Calculated properties

r²SCAN run on AgAlSeTe (I212121) finished: a-axis lattice constant = 6.112 angstrom, b-axis length = 6.310 angstrom, unit cell dimension c = 11.45 angstrom, mass density = 5.136 g cm⁻³, avg. NN distance rNN = 2.539 angstrom
DD-PBE0+SOC run on Sr6TiO8 (Fm-3m) finished: computed band gap = 5.74 eV
BEEF-vdW run on tetragonal lithium cadmium iodide (Li2CdI4) (I-42m) finished: cell volume per atom = 39.4 Å3/atom
PET-OMat-S (machine-learned potential) run on tetragonal W4CuAl5 intermetallic (P4/mmm) finished: lowest ω_opt(Γ) (< 0 if imaginary) = 48.65 cm^-1
LAK run on orthorhombic WPt intermetallic (Pmma) finished: enthalpy of formation = -0.20 eV per atom
AM05 run on 4H-zinc sulfide (P63mc), uniaxial strain ε = +2.4% along [11-20] finished: cell volume per atom = 19.6 Å3/atom [experiment: unstrained ZnS (4-layer polytype, P63mc): volume = 19.81 Å³/atom (diffraction)]
r²SCAN run on rhombohedral ordered Sn0.4Si0.1Ge0.5 (R3m), under an applied pressure of 2 GPa (remark: without LO-TO splitting) finished: highest optical phonon frequency at Γ = 379 cm^-1
GAM run on orthorhombic tantalum pentoxide (Pmmn), uniaxial strain ε = -3% along [010] finished: cell volume per atom = 14.1 Å3/atom [experiment: unstrained Ta2O5 (Pmmm): volume = 12.73 Å³/atom (diffraction)]
PBEsol run on monoclinic scandium copper oxide (ScCuO2) (C2/m) (remark: doubtful: it relaxed to a cell whose proportions differ from the given one's by over 8%) finished: direction-averaged lattice contribution to the thermal conductivity at room temperature = 17.05 W/(m·K), phonon thermal conductivity κph in the plane normal to c at room temperature = 15.64 W/(m·K), c-axis lattice thermal conductivity at room temperature = 19.86 W/(m·K), isotropic average of the lattice thermal conductivity tensor at room temperature in the absence of isotopic disorder = 17.28 W/(m·K)
HSE06 run on cubic Pd7Fe intermetallic (Fm-3m) finished: cell volume per atom = 14.7 Å3/atom
r²SCAN run on tetragonal Li4IrCu intermetallic (I422) finished: electronic DOS in a window of about ±0.2 eV centered on the Fermi energy = 0.268 states/eV per atom, direction-averaged ωp = 3.848 eV, bare in-plane plasma frequency ωp,ab = 2.946 eV, intraband plasma energy for polarisation parallel to the c axis = 5.202 eV, orientation-averaged ρλ product = 22.82 10⁻¹⁶ Ω m², ρ0λ within the basal plane = 31.86 10⁻¹⁶ Ω m²
HSE06 run on Ga5PAs4 (I-4m2), +1.6% biaxial strain in the (001) plane, other dimensions held (remark: without LO-TO splitting) finished: highest optical phonon frequency at Γ = 348 cm^-1
r²SCAN run on cubic ZrCu2Zn intermetallic (Fm-3m) finished: electronic DOS in a window of about ±0.2 eV centered on the Fermi energy = 0.324 states/eV per atom, Fermi velocity averaged over the Fermi surface = 5.898 10⁵ m/s, direction-averaged ωp = 4.425 eV, orientation-averaged ρλ product = 15.37 10⁻¹⁶ Ω m²
PBEsol run on CsCl-type LiPd (Pm-3m) finished: electronic DOS in a window of about ±0.2 eV centered on the Fermi energy = 0.356 states/eV per atom, Fermi velocity averaged over the Fermi surface = 7.571 10⁵ m/s
rSCAN run on cubic cobalt palladium carbide (Co3PdC) (Pm-3m) finished: cell volume per atom = 11.0 Å3/atom
PET-OMat-S (machine-learned potential) run on tetragonal NbW2Ir3 intermetallic (P4/mmm) finished: elastic stiffness c44 = 181.9 GPa, Poisson's ratio from the Hill-averaged bulk and shear moduli = 0.278, vL (polycrystal) = 5.234 km/s, transverse elastic wave velocity in the polycrystal = 2.902 km/s, θD from elastic constants = 385.9 K
r²SCAN run on rhombohedral LaScPS (R3m) finished: mass density = 4.598 g cm⁻³, avg. NN distance rNN = 2.745 angstrom, a-axis lattice constant = 3.965 angstrom, unit cell dimension c = 19.65 angstrom, average Sc-site bond length (6 nearest neighbors) = 2.700 angstrom
PBEsol run on rhombohedral Be2Zn3STe4 (R3m) finished: directional harmonic mean hole mass ⟨1/mh*⟩⁻¹ = 0.255 m_0, isotropic shear modulus μ (Hill approximation) = 23.65 GPa, E_Hill = 62.27 GPa, elastic stiffness c11 = 83.68 GPa, elastic stiffness c12 = 46.33 GPa
PBEsol run on trigonal HgZn3Se3Te (P3m1) finished: cell volume per atom = 25.2 Å3/atom
r²SCAN run on tetragonal strontium gallium aluminum silicide (Sr2Ga3Al4Si) (P-4m2) finished: mass density = 4.098 g cm⁻³, avg. NN distance rNN = 2.748 angstrom, a-axis lattice constant = 4.450 angstrom, unit cell dimension c = 10.65 angstrom, mean radius of the first coordination shell around the gallium site = 2.621 angstrom
HSEsol run on tetragonal Al3As2Sb (I-4m2) finished: computed minimum direct energy gap = 1.868 eV
r²SCAN run on orthorhombic barium yttrium copper sulfide (BaYCuS3) (Cmcm), +3.38% [001]/[010] shear strain finished: computed band gap = 1.41 eV
r2SCAN+D3(BJ)-ATM run on orthorhombic NaHCl2 (Pnnm) finished: cell volume per atom = 20.2 Å3/atom
LDA run on orthorhombic Mn2FeNi intermetallic (Pmm2), under an applied pressure of 2 GPa (remark: without LO-TO splitting) finished: highest optical phonon frequency at Γ = 349 cm^-1
rVV10 run on rhombohedral Tl2Ga2Se3Te (R3m), ε_biax = +1.6% in the (0001) plane finished: lowest ω_opt(Γ) (< 0 if imaginary) = 17.44 cm^-1
r²SCAN run on tetragonal CuAgZnSiS4 (I-4) finished: lowest ω_opt(Γ) (< 0 if imaginary) = 61.63 cm^-1
PET-OMat-S (machine-learned potential) run on monoclinic Sn2Sb2Te5 (Cm) (remark: without LO-TO splitting) finished: highest optical phonon frequency at Γ = 132 cm^-1
r²SCAN run on orthorhombic lutetium monosilicide (Cmcm), in the HfSi lattice finished: electronic DOS in a window of about ±0.2 eV centered on the Fermi energy = 0.518 states/eV per atom
HSE06 run on tetragonal indium bismuthide (P4/nmm), +2.25% [100]/[001] shear strain finished: lowest ω_opt(Γ) (< 0 if imaginary) = 41.56 cm^-1
r²SCAN run on tetragonal palladium nickel copper silicide (PdNiCuSi) (I-4m2) finished: electronic DOS in a window of about ±0.2 eV centered on the Fermi energy = 0.419 states/eV per atom, Fermi velocity averaged over the Fermi surface = 6.289 10⁵ m/s, direction-averaged ωp = 6.916 eV, bare in-plane plasma frequency ωp,ab = 5.958 eV, intraband plasma energy for polarisation parallel to the c axis = 8.515 eV, orientation-averaged ρλ product = 8.595 10⁻¹⁶ Ω m²
PET-OMat-S (machine-learned potential) run on cubic Nb2CrMn intermetallic (Fm-3m), uniaxial strain ε = -2% along [001] finished: cell volume per atom = 14.6 Å3/atom
r²SCAN run on orthorhombic scandium gallium nitride (Sc4Ga3N7) (Immm) (remark: without LO-TO splitting) finished: highest optical phonon frequency at Γ = 694 cm^-1